{"formula": "cotunnite HfO2", "sg": "Pnma", "lab value": "HfO2 (P21/c): highest zone-centre phonon 773 cm⁻¹ (Raman scattering)", "xc": "r2SCAN", "remark": "without LO-TO splitting", "highest zone-center phonon [cm⁻¹]": 706}
{"formula": "In2AlMoO6", "sg": "R3", "xc": "r2SCAN+U", "remark": "without LO-TO splitting", "highest zone-center phonon [cm⁻¹]": 668}
{"formula": "Ba3Sb2S7", "sg": "C2/c", "xc": "r2SCAN+rVV10", "remark": "without LO-TO splitting", "highest zone-center phonon [cm⁻¹]": 492}
{"formula": "Sn2P2S6", "sg": "Pc", "xc": "r2SCAN", "remark": "without LO-TO splitting", "highest zone-center phonon [cm⁻¹]": 609}
{"formula": "NiFe2(PO4)3", "sg": "R-3c", "xc": "r2SCAN+U", "remark": "without LO-TO splitting", "highest zone-center phonon [cm⁻¹]": 1058}
{"formula": "Ba3Mn2RuO9", "sg": "R3m", "xc": "r2SCAN+U", "remark": "without LO-TO splitting", "highest zone-center phonon [cm⁻¹]": 706}
{"formula": "BaCaMnSe3", "sg": "Cmcm", "xc": "r2SCAN+rVV10", "remark": "without LO-TO splitting", "highest zone-center phonon [cm⁻¹]": 258}
{"formula": "ZrSeS", "sg": "P3m1", "xc": "r2SCAN+rVV10", "remark": "without LO-TO splitting", "highest zone-center phonon [cm⁻¹]": 312}